Simulation summary

r2SCAN+rVV10 gives SnSi₂Te₆ (C2/c) a cell volume per atom of 32.3 A^3/atom.
r2SCAN meta-GGA gives PdIn8Sn2 (C2/m) a cell volume per atom of 25.9 A^3/atom.
r2SCAN meta-GGA gives CsLiMoO4 (F-43m) a cell volume per atom of 21.3 A^3/atom.
r2SCAN meta-GGA predicts that CaLaB5O10 (P21/c) has a cell volume per atom of 9.9 A^3/atom.
r2SCAN meta-GGA predicts that Pt₁₂AgGa₃ (P4/mmm) has a cell volume per atom of 15.1 A^3/atom.
r2SCAN meta-GGA gives Ti₃Ni₄Zn₂ (P3̄m1) a cell volume per atom of 12.7 A^3/atom.
r2SCAN meta-GGA predicts that Ag₃Co(CN)₆ (P3̄1m) has a cell volume per atom of 17.8 A^3/atom.
r2SCAN meta-GGA gives Sc₂SnS (R3m) a cell volume per atom of 20.7 A^3/atom.
r2SCAN meta-GGA predicts that Y₂Rh₅Zn₂Sn (P4/mbm) has a cell volume per atom of 16.8 A^3/atom.
r2SCAN+rVV10 gives (N₂H₆)(C₂O₂N₈) (P1̄) a cell volume per atom of 8.5 A^3/atom. Measurements on (N2H6)(C2O2N8) (P-1) find a volume of 8.73 Å³/atom (153 K, diffraction).
r2SCAN meta-GGA predicts that CaMnPa₂O₈ (Cmmm) has a cell volume per atom of 13.5 A^3/atom.
r2SCAN+rVV10 gives Cs₂WS₄ (P2₁/m) a cell volume per atom of 33.3 A^3/atom. When Cs2WS4 (Pnma) is measured, the volume is 33.20 Å³/atom (170 K, diffraction).